When WRu15Si16 (space group Fm-3m) is calculated with DFT-r2SCAN, the volume is 12.5 Å3/atom.
We ran DFT-r2SCAN on KGaO₂ (space group I-42d) and found that its volume is 15.1 Å3/atom. In the lab, KGaO2 (Pbca) shows a volume of 15.07 Å³/atom (diffraction).